PdIr2Y4 (R-3m) by DFT (LDA) → N(E) within ~0.2 eV of EF 0.511 states/eV per atom
RuPtNiAl3 (P4mm) by DFT-HSE06 → N(E) within ~0.2 eV of EF 0.216 states/eV per atom
MoNbO4 (I-4m2), (100)-oriented surface, 4.0 Å film by DFT-r2SCAN → N(E) within ~0.2 eV of EF 0.490 states/eV per atom
Cu4Au5Ge (P4/mmm) by vdW-DF → N(E) within ~0.2 eV of EF 0.284 states/eV per atom
Ni5Co4 (I4/mmm), (100)-oriented surface, 7.4 Å film by SOGGA → N(E) within ~0.2 eV of EF 1.303 states/eV per atom, spin polarisation in the vicinity of the Fermi level -74.85 %, largest atomic spin magnetic moment 1.889 μ_B
AlCoHf (P-62m), (10-10)-oriented surface, 17.7 Å film by BLYP → N(E) within ~0.2 eV of EF 0.793 states/eV per atom
beta-Co by PBEsol+SOC → N(E) within ~0.2 eV of EF 1.154 states/eV per atom, largest atomic spin magnetic moment 1.584 μ_B, max. abs. orbital moment on a single atom 0.066 μ_B [experiment: Co (cubic close-packed (fcc), nanocrystalline, Fm-3m): ordered moment 1.8 μB (film, 21.6 nm, for Co, 300 K, SQUID magnetometry)]
CrWB (Immm) by DFT-r2SCAN → N(E) within ~0.2 eV of EF 0.468 states/eV per atom
Ni2PtMo (I4/mmm), (100)-oriented surface, 7.5 Å film by DFT-HSE06 → N(E) within ~0.2 eV of EF 0.535 states/eV per atom
NbVSi (Pnma), (001) surface, 3.9 Å film by DFT-PBEsol → N(E) within ~0.2 eV of EF 0.886 states/eV per atom
InIr2Ca2 (P4/mbm), (100)-oriented surface, 10.3 Å film by r2SCAN+SOC → N(E) within ~0.2 eV of EF 0.519 states/eV per atom
SnTaTi, (001) slab, about 7 Å thick, with Pb for the outermost Sn by DFT-r2SCAN → N(E) within ~0.2 eV of EF 0.699 states/eV per atom
RhIrTi4 (P4/mmm), (110)-oriented surface, 8.6 Å film by DFT-r2SCAN → N(E) within ~0.2 eV of EF 0.936 states/eV per atom
RuNb2 (P-3m1), (10-10)-oriented surface, 3.9 Å film by DFT-r2SCAN → N(E) within ~0.2 eV of EF 1.211 states/eV per atom
Sr4Ba3 (I4/mmm), (101)-oriented surface, 4.7 Å film by DFT-r2SCAN (remark: doubtful) → N(E) within ~0.2 eV of EF 1.575 states/eV per atom
Sc3O (P6_322), (11-20)-oriented surface, 8.4 Å film by DFT-HSE06 → N(E) within ~0.2 eV of EF 0.687 states/eV per atom
Al4AgNiCo2 (Cmmm), (100)-oriented surface, 9.1 Å film by DFT-PBEsol → N(E) within ~0.2 eV of EF 0.514 states/eV per atom
rock-salt GaTe by DFT (LDA) → N(E) within ~0.2 eV of EF 0.416 states/eV per atom, average electron speed at the Fermi level 11.00 10⁵ m/s
ordered Ba0.5Sr0.25Ca0.25 (R3m), (11-20)-oriented surface, 8.3 Å film by r2SCAN+SOC (remark: doubtful: the cells may differ in a second way, such as a distortion that only some of them made, so their differences needn't come from the stated change) → N(E) within ~0.2 eV of EF 1.469 states/eV per atom
Ga4Co5Cr (P4/mmm), (110)-oriented surface, 8.0 Å film by optPBE-vdW → N(E) within ~0.2 eV of EF 0.891 states/eV per atom, spin polarisation in the vicinity of the Fermi level 36.08 %, largest atomic spin magnetic moment 2.035 μ_B
Pt5Fe4Nb (P4/mmm), (110)-oriented surface, 7.7 Å film by DFT-r2SCAN → N(E) within ~0.2 eV of EF 0.858 states/eV per atom, spin polarisation in the vicinity of the Fermi level -46.52 %, largest atomic spin magnetic moment 3.434 μ_B
FeNiB2 (P21/m), (010) surface, 4.5 Å film by DFT-PBEsol → N(E) within ~0.2 eV of EF 0.538 states/eV per atom, spin polarisation in the vicinity of the Fermi level -12.64 %, largest atomic spin magnetic moment 1.347 μ_B
ZnZr6Sb2 (P-62m), (10-10)-oriented surface, 13.2 Å film by DFT-HSE06 → N(E) within ~0.2 eV of EF 0.658 states/eV per atom
MoVP2 (P-3m1), (10-10)-oriented surface, 10.9 Å film by DFT-PBEsol → N(E) within ~0.2 eV of EF 0.646 states/eV per atom